Calculated properties

compound  symmetry  system  functional  computed band gap E$_g$ [eV]  measured
monoclinic KLiZn$_3$O$_4$  Cm, #8  +1% (001) biaxial strain  DFT-r2SCAN  2.17  -
CeCoAl4  Cmcm  -  DFT-PBEsol  0.00  -
monoclinic CoCl$_3$ (cobalt(III) chloride)  C2/m, #12  -  DD-RSH-CAM  4.36  -
CS2  P42/mnm  at 0.5 GPa  PBEsol+D3(BJ)  2.27  -
monoclinic HfZrSe$_6$  Pm, #6  -  HSE06+D3(BJ)  1.02  -
Lu2Si2O7  C2/m  at 1.5 GPa  TM  4.53  Lu2Si2O7 (C2/m) at ambient pressure: optical gap 7.15 eV (10 K, exciton peak in synchrotron VUV luminescence excitation)
trigonal VPt$_4$Se$_8$Te$_2$  P3m1, #156  -  rVV10  0.00  -
tetragonal TaNb$_4$  I4/m, #87  -  vdW-DF3-opt2  0.00  -
monoclinic SrPtP$_6$  C2/m, #12  -  GLLB-SC  0.79  -
tetragonal Au$_2$AgSn  P4/mmm, #123  -  vdW-DF-cx  0.00  -
HgCl2  Pnma  +1.5% biaxial strain in the (100) plane  rev-vdW-DF2  2.70  unstrained HgCl2 (Pnma): band gap 4.4 eV
L12 YPd$_3$  Pm-3m, #221  -  DFT-r2SCAN  0.00  band gap 0 eV (a metal, no gap)
hexagonal SiAs$_2$O$_7$  P6$_3$/m, #176  using the SiP$_2$O$_7$ cell parameters  DFT-HSE06  5.95  -
ZrAg3  Pm-3m  on the lattice of VAg3  DFT (LDA)  0.00  -
tetragonal Pd$_5$Cu$_4$  I4/mmm, #139  -  HSE12s  0.00  -
orthorhombic Hg$_3$ZnSTeSe$_2$  Amm2, #38  -  vdW-DF2  0.00  -